First-principles data

Task: estimate the PBE+D3(BJ) result for ordered WSe₀.₅Te₁.₅ (P3m1, no. 156).
Answer: calculated smallest direct gap 0.958 eV

Q: What does HSE06@PBE give for ordered In₀.₂Ga₀.₄Al₀.₄As (Cm, no. 8) (+2% axial strain in the [010] direction)?
A: The calculated smallest direct gap is 1.107 eV.

Task: estimate the PBEsol0 result for cubic SnCaO₃.
Answer: calculated smallest direct gap 4.688 eV

Task: estimate the HSE06@PBE result for BiSbS₃ (P2₁/m, no. 11).
Answer: calculated smallest direct gap 0.940 eV

Q: What does GW (G₀W₀@PBE) give for potassium palladium carbide (K₂PdC₂) (P3̄m1, no. 164) (-2.25% isotropic strain within the (101̄0) plane)?
A: The calculated smallest direct gap is 1.820 eV.
Experiment gives unstrained K2PdC2 (P-3m1) a smallest direct gap of 2.55 eV (powder, diffuse reflectance).

Task: estimate the DFT (LDA) result for BaCaZr2O6 (Amm2) (on the lattice of BaSrZr2O6).
Answer: calculated smallest direct gap 3.591 eV

Task: estimate the DFT-PBEsol result for scandium gallium indium nitride (ScGa₂In₃N₆) (C2/m, no. 12) (+3% axial strain in the [001] direction).
Answer: calculated smallest direct gap 1.275 eV

Q: What does HSEsol give for sodium titanium molybdenum oxide (Na₂TiMoO₆) (R3, no. 146) (+1.5% isotropic strain within the (0001) plane)?
A: The calculated smallest direct gap is 3.311 eV.

Task: estimate the PBE0@PBE result for SnGe3O8 (C2/m) (-0.5% biaxial strain in the (001) plane).
Answer: calculated smallest direct gap 3.424 eV

Q: What does HSE06@PBE give for lithium silver antimonide (Li₂AgSb) (Cmcm, no. 63) (+1.6% isotropic strain within the (001) plane)?
A: The calculated smallest direct gap is 0.662 eV.

Q: What does DFT-PBE give for rhombohedral TiBaO₃ (-3% isotropic strain within the (0001) plane)?
A: The calculated smallest direct gap is 2.651 eV.
In experiments on unstrained TiBaO3 (P4mm), the smallest direct gap is 3.05 eV (298 K, optical absorption).

Q: What does hybrid DFT (HSE06) give for ordered W₀.₅Mo₀.₅S₂ (P6̄m2, no. 187) (-1% isotropic strain within the (0001) plane)?
A: The calculated smallest direct gap is 2.280 eV.
As measured, unstrained W0.5Mo0.5S2 (alloy, P63/mmc) has a smallest direct gap of 1.86 eV (300 K, A exciton transition energy, exciton binding not added).

Q: What does HSE06@PBE give for ordered Cd₀.₂Zn₀.₈S₀.₈Te₀.₁Se₀.₁ (Pm, no. 6) (-0.75% axial strain in the [100] direction)?
A: The calculated smallest direct gap is 1.593 eV.

Task: estimate the GLLB-SC result for beta-NaS (P63/mmc) (+3% biaxial strain in the (0001) plane, other dimensions held).
Answer: calculated smallest direct gap 2.975 eV

Task: estimate the hybrid DFT (HSE06) result for ordered In₀.₆₂₅Ga₀.₃₇₅Te (C2, no. 5) (remark: doubtful: the cell may not be fully relaxed).
Answer: calculated smallest direct gap 0.899 eV

Q: What does DFT (r2SCAN) give for GeSn₂N₄ (P2₁/m, no. 11)?
A: The calculated smallest direct gap is 1.214 eV.